Simulation summary

Crystal; Symmetry; System; Functional; Remark; Result; measured
AlZn2AgCa; Imm2; -; PBEsol; -; mean atomic volume 19.1 Å³ per atom; -
Fe4TiSc; F-43m; -; PBEsol+SOC; doubtful; magnetic moment 1.00 μB per atom; -
AuPtRhZr; Pmmm; -; HSE06; without LO-TO splitting; highest-frequency Γ mode without LO–TO splitting 191 cm⁻¹; -
spinel In2CdO4; Fd-3m; -1% biaxial strain in the (110) plane; PBEsol+D3(BJ); -; computed bandgap energy 0.97 eV; -
ordered Ca2Al1.5Ga0.5O5; C2/m; -; PBEsol; doubtful; directionally averaged hole effective mass (harmonic mean) 1.293 m₀; -
Y3InS; Pm-3m; -; PET-MAD-S 1.6 (machine-learned potential); -; "G_VRH 36.67 GPa; modulus of elasticity (Hill average) 94.23 GPa; second-order elastic constant C11 165.4 GPa; second-order elastic constant C12 26.74 GPa; second-order elastic constant C44 23.24 GPa; Poisson's ratio ν_H in the Hill approximation 0.285"; -
Co3PdSi4; R3; -; r2SCAN; -; formation energy per atom -0.38 eV/atom; -
MoV2; Fmmm; -; r2SCAN; -; "electron-phonon interaction constant lambda 0.572; electron mean free path at room temperature 5.102 nm"; -
MgScPtZn; F-43m; -; optPBE-vdW; -; "DOS near E_F (about ±0.2 eV) 0.559 states/eV per atom; average Fermi velocity 5.986 10⁵ m/s; G_VRH 37.60 GPa; modulus of elasticity (Hill average) 99.73 GPa; second-order elastic constant C11 121.9 GPa; second-order elastic constant C12 82.55 GPa"; -
ZnSiPSb; Cc; +1.5% biaxial strain in the (001) plane, other dimensions held; PBEsol+D3(BJ); -; "strain energy per atom 5.575 meV per atom; average in-plane stress (tensile positive) 2.448 GPa"; -
Rb3AsO4; P63; -; HSE06; without LO-TO splitting; highest-frequency Γ mode without LO–TO splitting 818 cm⁻¹; -
GaN; -; +3% biaxial strain in the (10-10) plane; HSE06; -; mean atomic volume 11.9 Å³ per atom; unstrained GaN (P63mc): volume 11.52 Å³/atom (diffraction)
BaPtSn2Si; I4mm; -; r²SCAN+SOC; -; formation energy per atom -0.67 eV/atom; -
InGeSb; P63mc; on the lattice of InSnSb; PET-MAD-S 1.6 (machine-learned potential); -; softest optical mode frequency at q = 0 (negative if unstable) 30.97 cm⁻¹; -
beta-Sn; -; -0.8% biaxial strain in the (100) plane; GFN1-xTB (tight binding); doubtful; mean atomic volume 22.9 Å³ per atom; unstrained Sn (I41/amd): volume 27.06 Å³/atom (298 K, diffraction)
Cd2BeTe3; Cc; -; HSE06; -; computed bandgap energy 2.22 eV; -
CuLa3O6; P2/m; -; r2SCAN; -; avg. distance from La to its 6 NNs 2.471 Å; -
In3SbTe2; Immm; -; HISS+SOC; -; DOS near E_F (about ±0.2 eV) 0.244 states/eV per atom; -
Cs2PbSb2; Ibam; -; HSE06; without LO-TO splitting; highest-frequency Γ mode without LO–TO splitting 151 cm⁻¹; -
Cs4FrHBr4; I4/m; -; r2SCAN; -; computed direct band gap 3.639 eV; -
Ta2V3CN4; P3m1; -; MACE-MPA-0 (machine-learned potential); -; B_0 310 GPa; -
AuYSe2; R-3m; on the lattice of YAuS2; DD-r²SCANH; -; computed bandgap energy 2.42 eV; -
MgPb2S3; P-3m1; -; LDA; -; conduction-band effective mass 0.27 m₀; -
V4Ta2C3N3; P3m1; -; r2SCAN; -; computed bandgap energy 0.00 eV; -
Zn5STe4; Imm2; -; SCAN+rVV10; doubtful: the cell isn't fully relaxed; mean atomic volume 26.0 Å³ per atom; -
Sn2Cd3BaO8; Pm; -; PBEsol; -; mean atomic volume 13.6 Å³ per atom; -
ordered PbS0.2Se0.8; R3m; -; HSE06; -; "computed direct band gap 1.937 eV; directionally averaged hole effective mass (harmonic mean) 0.578 m₀"; -
GaInZn4O7; P63/mmc; -2.4% biaxial strain in the (0001) plane; r2SCAN; -; mean atomic volume 11.4 Å³ per atom; -
Pt3TeS2Se3; P3m1; -; MGGAC; doubtful: the gap is so narrow that the bands may be crossed or inverted; computed direct band gap 0.888 eV; -
L10 IrTa; -; +1.5% uniaxial strain along [100], other dimensions held; LAK; -; computed bandgap energy 0.00 eV; -
BiPSe2I2; Pm; -; r²SCAN0; -; computed direct band gap 2.333 eV; -
GeCu2O4; C2/c; +2.4% uniaxial strain along [100], other dimensions held; r2SCAN; -; computed direct band gap 1.517 eV; -